First-principles data

formula & symmetry & system & theory & remark & result & lab value \\
\hline
ScOs$_3$B$_4$ & Cmcm & - & GGA-PBE & - & calculated E$_{gap}$ 0.0 eV & - \\
CuTiF6 & P-1 & - & r2SCAN+U & - & total magnetic moment per atom 0.0 μB per atom & - \\
HfCd & P4/mmm & - & r2SCAN meta-GGA & - & average volume per atom 21 Å^3/atom & - \\
Na$_2$CeO$_3$ & Cmmm & nonmagnetic calculation & r2SCAN meta-GGA & - & enthalpy of formation -2.7 eV/atom & - \\
SrIBr & Pnma & - & HSE06 hybrid DFT & - & calculated E$_{gap}$ 4.5 eV & optical gap = 5.7 eV (78 K) \\
Cs$_2$CrSnCl$_6$ & I4/mmm & - & r2SCAN+rVV10 & the magnetic order is undecided & maximum local magnetic moment 3.44 μ_B; saturation magnetic polarisation J$_s$ 0.16 T; magnitude of the spin polarisation of the Fermi-level density of states 100 %; FM stabilisation energy against the most favourable competing order 2 meV per magnetic atom & - \\
LiAlSiO4 & Pna21 & - & HSE06 hybrid DFT & - & calculated E$_{gap}$ 7.0 eV & - \\
Hf$_4$Rh$_3$B$_3$ & Pm$\bar{3}$m & - & r2SCAN meta-GGA & - & enthalpy of formation -0.7 eV/atom & - \\
LiYCdAs$_2$ & P3m1 & - & HSE06 hybrid DFT & - & calculated smallest direct gap 1.56 eV; mass density 5.39 g/cm3; energy relative to competing phases 42 meV atom⁻¹ & - \\
KBaFe2O6 & P4/mmm & - & r2SCAN meta-GGA & - & FM stabilisation energy against the most favourable competing order 77 meV per magnetic atom & - \\
Ta2MnB2 & P4/mbm & - & r2SCAN meta-GGA & - & maximum local magnetic moment 1.35 μ_B; saturation magnetic polarisation J$_s$ 0.00 T; magnitude of the spin polarisation of the Fermi-level density of states 0.0 %; FM stabilisation energy against the most favourable competing order -27 meV per magnetic atom & - \\
TiWCo$_2$Si$_2$ & I$\bar{4}$2d & nonmagnetic calculation & r2SCAN meta-GGA & - & calculated smallest direct gap 0.99 eV & - \\
Mg$_3$Fe$_2$H$_{14}$ & P$\bar{4}$ & - & r2SCAN meta-GGA & - & mass density 2.48 g/cm3; energy relative to competing phases 65 meV atom⁻¹; atomization energy per atom 2.64 eV/atom & - \\
Lu$_2$BeO$_4$ & Fddd & - & HSE06 hybrid DFT & - & calculated E$_{gap}$ 5.1 eV & - \\
(C$_4$H$_6$O$_4$)(Br$_2$) & P$\bar{1}$ & - & r2SCAN+D4 & - & enthalpy of formation -0.5 eV/atom & - \\
Zr3Se4S2 & C2/m & - & r2SCAN meta-GGA & - & mass density 4.62 g/cm3; energy relative to competing phases 1 meV atom⁻¹; atomization energy per atom 5.32 eV/atom & - \\